HSE06 predicts that the barium strontium tungsten oxide Ba$_2$SrWO$_6$ [C2/m, no. 12] has a calculated band gap of 4.3 eV.
r2SCAN predicts that CaCu$_2$Ga intermetallic [R-3m, no. 166] has a formation energy of -0.3 eV/atom.
r2SCAN gives CrZnAl2 [I4/mmm] a largest atomic moment of 2.88 μB, a magnetisation of 0.00 T, a size of the spin polarisation at Fermi level of 0.0 % and a lead of parallel spins over the best other order of -152 meV per magnetic atom.
r2SCAN predicts that LiTaIr2 [Fm-3m] has a volume of 14 Å³/atom.
r2SCAN+rVV10 gives H4P2O7 [P1] a volume of 12 Å³/atom.
QSGW with the vertex predicts that Be$_2$RbPS [I4mm, no. 107] has a band gap by QSGW with the vertex of 3.46 eV and a least direct gap by QSGW with the vertex of 3.53 eV.
r2SCAN+rVV10 predicts that CaO [Pm-3m] has a volume of 12 Å³/atom. As measured, CaO (Fm-3m) has a volume of 13.92 Å³/atom (300 K, diffraction).
PBE predicts that Pr$_3$S$_3$I$_2$Cl [P-3, no. 147] has a volume of 39 Å³/atom.